K2O (potassium oxide) (#62) was studied in the Bethe-Salpeter equation (on r2SCAN's bands), where its binding energy of the lowest singlet exciton by the Bethe-Salpeter equation equals 0.587 eV, its height of the first bright exciton above the lowest singlet equals 207 meV, its total oscillator strength of the first bright exciton equals 0.94 per nm³ and its best-polarised oscillator strength of the first bright exciton equals 2.8 per nm³. Within the Bethe-Salpeter equation (on r2SCAN's bands), Hg2MoO2F4 (#5) is found to have a binding energy of the lowest singlet exciton by the Bethe-Salpeter equation of 0.521 eV, a separation of the lowest singlet from the first that isn't dark of 0.000 meV and a height of the lowest singlet exciton above the lowest triplet of 503.3 meV. Within the Bethe-Salpeter equation (on r2SCAN's bands), LiZrCl4 (#10) is found to have a binding energy of the lowest singlet exciton by the Bethe-Salpeter equation of 1.622 eV and a height of the lowest singlet exciton above the lowest triplet of 467.9 meV. downeyite (selenium dioxide) was studied in the Bethe-Salpeter equation (on r2SCAN's bands), where its binding energy of the lowest singlet exciton by the Bethe-Salpeter equation equals 1.109 eV, its height of the first bright exciton above the lowest singlet equals 19 meV, its separation of the lowest singlet from the first that isn't dark equals 19 meV, its total oscillator strength of the first bright exciton equals 3.64 per nm³, its best-polarised oscillator strength of the first bright exciton equals 10.9 per nm³ and its height of the lowest singlet exciton above the lowest triplet equals 565.3 meV. delafossite copper scandium oxide (#166) was studied in the Bethe-Salpeter equation (on r2SCAN's bands), where its binding energy of the lowest singlet exciton by the Bethe-Salpeter equation equals 0.280 eV, its height of the first bright exciton above the lowest singlet equals 0.000 meV, its separation of the lowest singlet from the first that isn't dark equals 0.000 meV, its total oscillator strength of the first bright exciton equals 3.68 per nm³ and its best-polarised oscillator strength of the first bright exciton equals 5.5 per nm³. Experimentally, it has an exciton binding of 0.38 eV (the top of a reported range from 0.3 eV). NaAgCrO4 (#62) was studied in the Bethe-Salpeter equation (on r2SCAN's bands), where its binding energy of the lowest singlet exciton by the Bethe-Salpeter equation equals 1.096 eV, its height of the first bright exciton above the lowest singlet equals 7 meV, its separation of the lowest singlet from the first that isn't dark equals 7 meV, its total oscillator strength of the first bright exciton equals 0.11 per nm³, its best-polarised oscillator strength of the first bright exciton equals 0.3 per nm³ and its height of the lowest singlet exciton above the lowest triplet equals 233.3 meV. Ba2(BH4)As (#160) was studied in the Bethe-Salpeter equation (on r2SCAN's bands), where its binding energy of the lowest singlet exciton by the Bethe-Salpeter equation equals 0.249 eV, its height of the first bright exciton above the lowest singlet equals 5 meV, its total oscillator strength of the first bright exciton equals 0.48 per nm³ and its height of the lowest singlet exciton above the lowest triplet equals 38.5 meV. Within the Bethe-Salpeter equation (on r2SCAN's bands), HgCrO4 (I41/amd) is found to have a binding energy of the lowest singlet exciton by the Bethe-Salpeter equation of 0.866 eV, a height of the first bright exciton above the lowest singlet of 52 meV, a separation of the lowest singlet from the first that isn't dark of 52 meV, a total oscillator strength of the first bright exciton of 1.06 per nm³, a best-polarised oscillator strength of the first bright exciton of 1.6 per nm³ and a height of the lowest singlet exciton above the lowest triplet of 282.3 meV. Within the Bethe-Salpeter equation (on r2SCAN's bands), Cs2HF (#123) is found to have a binding energy of the lowest singlet exciton by the Bethe-Salpeter equation of 0.535 eV, a height of the first bright exciton above the lowest singlet of 0.000 meV, a total oscillator strength of the first bright exciton of 1.54 per nm³, a best-polarised oscillator strength of the first bright exciton of 4.6 per nm³ and a height of the lowest singlet exciton above the lowest triplet of 258.4 meV. HgMoO4 (mercury(II) molybdate) (#15) was studied in the Bethe-Salpeter equation (on r2SCAN's bands), where its binding energy of the lowest singlet exciton by the Bethe-Salpeter equation equals 0.483 eV, its height of the first bright exciton above the lowest singlet equals 176 meV, its total oscillator strength of the first bright exciton equals 0.35 per nm³, its best-polarised oscillator strength of the first bright exciton equals 1.1 per nm³ and its height of the lowest singlet exciton above the lowest triplet equals 215.2 meV. Within the Bethe-Salpeter equation (on r2SCAN's bands), Na2TiSe2S (Pmmn) is found to have a binding energy of the lowest singlet exciton by the Bethe-Salpeter equation of 0.449 eV, a height of the first bright exciton above the lowest singlet of 2 meV, a separation of the lowest singlet from the first that isn't dark of 2 meV, a total oscillator strength of the first bright exciton of 1.62 per nm³, a best-polarised oscillator strength of the first bright exciton of 4.9 per nm³ and a height of the lowest singlet exciton above the lowest triplet of 68.0 meV. Li2CaGeO4 (I-42m) (gap: G0W0) was studied in the Bethe-Salpeter equation (on r2SCAN's bands), where its binding energy of the lowest singlet exciton by the Bethe-Salpeter equation equals 0.669 eV, its height of the first bright exciton above the lowest singlet equals 0.000 meV, its separation of the lowest singlet from the first that isn't dark equals 0.000 meV, its total oscillator strength of the first bright exciton equals 3.28 per nm³, its best-polarised oscillator strength of the first bright exciton equals 9.8 per nm³ and its height of the lowest singlet exciton above the lowest triplet equals 354.6 meV. HBO2 (metaboric acid) (#19) (gap: G0W0) was studied in the Bethe-Salpeter equation (on r2SCAN's bands), where its binding energy of the lowest singlet exciton by the Bethe-Salpeter equation equals 0.941 eV, its height of the first bright exciton above the lowest singlet equals 370 meV, its separation of the lowest singlet from the first that isn't dark equals 370 meV, its total oscillator strength of the first bright exciton equals 1.05 per nm³, its best-polarised oscillator strength of the first bright exciton equals 3.1 per nm³ and its height of the lowest singlet exciton above the lowest triplet equals 140.4 meV. Cd3SCl4 (#164) was studied in the Bethe-Salpeter equation (on r2SCAN's bands), where its binding energy of the lowest singlet exciton by the Bethe-Salpeter equation equals 0.334 eV, its height of the first bright exciton above the lowest singlet equals 0.000 meV and its total oscillator strength of the first bright exciton equals 1.02 per nm³. Within the Bethe-Salpeter equation (on r2SCAN's bands), Ba3(BO3)As (#194) (gap: HSE06) is found to have a binding energy of the lowest singlet exciton by the Bethe-Salpeter equation of 0.464 eV. Cs2PdCl2F2 (#65) was studied in the Bethe-Salpeter equation (on r2SCAN's bands), where its binding energy of the lowest singlet exciton by the Bethe-Salpeter equation equals 3.095 eV, its height of the first bright exciton above the lowest singlet equals 2753 meV, its separation of the lowest singlet from the first that isn't dark equals 2470 meV and its height of the lowest singlet exciton above the lowest triplet equals 569.6 meV.